vacancy-ordered double perovskite Rb2PtCl6 (Fm-3m): calculated and measured properties

Density
- calculated, HSEsol: 3.94 g/cm³
- calculated, PBE: 3.58 g/cm³
- calculated, PBEsol: 3.981 g/cm³
- calculated, HSE06: 3.68 g/cm³
- calculated, r2SCAN: 3.873 g/cm³
- expt.: 3.94 g/cm³ (cubic, 291 K)
- expt.: 3.86 g/cm³

Volume
- calculated, vdW-DF2: 28.98 Å³/atom
- calculated, PBEsol: 26.82 Å³/atom
- calculated, CHGNet 0.3.0 (machine-learned potential): 29.17 Å³/atom
- calculated, WC: 26.61 Å³/atom
- calculated, RPBE: 30.73 Å³/atom
- calculated, r²SCAN+SOC: 27.69 Å³/atom
- calculated, PBE: 29.77 Å³/atom
- calculated, TPSS: 30.49 Å³/atom
- calculated, PET-MAD-S 1.6 (machine-learned potential): 27.8 Å³/atom
- calculated, HSE06: 28.96 Å³/atom
- calculated, HSEsol: 27.13 Å³/atom
- calculated, r2SCAN: 27.56 Å³/atom
- calculated, LDA: 24.17 Å³/atom
- calculated, r²SCAN+D3(BJ)-ATM: 26.81 Å³/atom
- expt.: 26.82 Å³/atom (diffraction)
- expt.: 26.81 Å³/atom (diffraction)

Lattice constant a
- calculated, PBE: 10.22 Å
- calculated, PBEsol: 9.884 Å
- calculated, HSE06: 10.14 Å
- calculated, r2SCAN: 9.975 Å
- expt.: 9.901 Å (cubic)
- expt.: 9.9 Å (K2PtCl6 type (J1_1))
- expt.: 9.88 Å (K2PtCl6 type)